Task: estimate the DFT (r2SCAN) result for ScPb in I41/amd, no. 141.
Answer: mean atomic volume 24.2 Å^3/atom

Task: estimate the DFT (r2SCAN) result for B2 YIr.
Answer: mean atomic volume 19.9 Å^3/atom
In the lab, it shows a volume of 19.65 Å³/atom (diffraction).

Q: What does DFT (r2SCAN) give for SrGaSbO5 in P-1?
A: The mean atomic volume is 13.3 Å^3/atom.

Q: What does DFT-PBEsol give for L12 Ni3Ge?
A: The mean atomic volume is 10.9 Å^3/atom.

Task: estimate the DFT (r2SCAN) result for ScPtAl in Pnma, no. 62.
Answer: mean atomic volume 17.4 Å^3/atom

Task: estimate the r²SCAN+rVV10 result for pilsenite (Bi4Te3).
Answer: mean atomic volume 34.6 Å^3/atom
As measured, it has a volume of 34.22 Å³/atom (diffraction).

Task: estimate the DFT (r2SCAN) result for Tl2Cu2SnTe4 in Ibam, no. 72.
Answer: mean atomic volume 30.7 Å^3/atom

Q: What does HSE06+D3 give for ZnAlON in Pmc21, no. 26?
A: The mean atomic volume is 10.8 Å^3/atom.

Q: What does DFT (r2SCAN) give for Ca5Al in Pnma, no. 62?
A: The mean atomic volume is 38.3 Å^3/atom.

Q: What does DFT (r2SCAN) give for Hf5Ge3 in P63/mcm, no. 193?
A: The mean atomic volume is 19.0 Å^3/atom.

Task: estimate the DFT-PBEsol result for LaMgBi2 in P4/nmm, no. 129.
Answer: mean atomic volume 29.0 Å^3/atom

Q: What does DFT (r2SCAN) give for CuMg2InSe4 in I-42m?
A: The mean atomic volume is 25.4 Å^3/atom.

Q: What does r²SCAN+rVV10 give for PrPd2Sn4 in Pnma?
A: The mean atomic volume is 22.7 Å^3/atom.

Task: estimate the DFT (r2SCAN) result for Ba3Pt2Zn2As4 in P-3m1, no. 164.
Answer: mean atomic volume 25.2 Å^3/atom

Task: estimate the DFT (r2SCAN) result for La5AlSi2O13 in Pm, no. 6.
Answer: mean atomic volume 14.2 Å^3/atom

Task: estimate the DFT (r2SCAN) result for Nb5C4 in C2/m, no. 12.
Answer: mean atomic volume 12.3 Å^3/atom

Q: What does hybrid DFT (HSE06) give for Bi2Si2O7 in C2/m, no. 12?
A: The mean atomic volume is 13.9 Å^3/atom.

Q: What does r²SCAN+rVV10 give for Cd3BeTe4 in I-42m, no. 121?
A: The mean atomic volume is 31.1 Å^3/atom.

Task: estimate the r²SCAN+D4 result for silicon monosulfide in Cmc21, no. 36.
Answer: mean atomic volume 22.3 Å^3/atom

Q: What does DFT (r2SCAN) give for Ca2TmNbO6 in Imm2?
A: The mean atomic volume is 14.1 Å^3/atom.

Task: estimate the hybrid DFT (HSE06) result for Cu2MgSiSe4 in I-42m.
Answer: mean atomic volume 22.2 Å^3/atom
Experimentally, Cu2MgSiSe4 (Pmn21) has a volume of 21.98 Å³/atom (293 K, diffraction).

Q: What does DFT (r2SCAN) give for MgZn2Se3 in Imm2, no. 44?
A: The mean atomic volume is 23.9 Å^3/atom.

Task: estimate the DFT (r2SCAN) result for Hf3MoC4 in R-3m.
Answer: mean atomic volume 11.9 Å^3/atom

Task: estimate the hybrid DFT (HSE06) result for YAlSe3 in P21/c.
Answer: mean atomic volume 27.7 Å^3/atom

Task: estimate the r²SCAN+U result for BaMn(AsO4)2 in C2/m, no. 12.
Answer: mean atomic volume 14.0 Å^3/atom

Q: What does DFT (r2SCAN) give for Ba3Lu4O9 in R32, no. 155?
A: The mean atomic volume is 16.2 Å^3/atom.
In experiments on Ba3Lu4O9 (R3), the volume is 16.24 Å³/atom (diffraction).

Task: estimate the DFT (r2SCAN) result for C5N4 in R3c.
Answer: mean atomic volume 15.8 Å^3/atom

Q: What does DFT (r2SCAN) give for Ni5Ru2 in C2/c, no. 15?
A: The mean atomic volume is 11.5 Å^3/atom.

Task: estimate the DFT (r2SCAN) result for Ho2MgGeO6 in P21/c, no. 14.
Answer: mean atomic volume 10.8 Å^3/atom

Q: What does r²SCAN+rVV10 give for Ba3AlAs3 in Cmce?
A: The mean atomic volume is 32.4 Å^3/atom.
In experiments on it, the volume is 32.33 Å³/atom (200 K, diffraction).

Task: estimate the DFT (r2SCAN) result for CdGaAsS in Pca21, no. 29.
Answer: mean atomic volume 23.9 Å^3/atom

Q: What does DFT (r2SCAN) give for K2CeCu2S4 in C2/m, no. 12?
A: The mean atomic volume is 22.5 Å^3/atom.